Computed values

With fully quasi-harmonic phonons in HSE06 (with r²SCAN's k-mesh correction), we obtain for AlSb a mean linear thermal expansivity at T = 300 K from fully quasi-harmonic HSE06 phonons of 4.3 10⁻⁶/K. In experiments on it, the linear thermal expansion coefficient is 4.2 10⁻⁶/K (300 K).
With r2SCAN meta-GGA, we obtain for K2AgP (Cmcm, No. 63) an E_form of -0.45 eV/atom.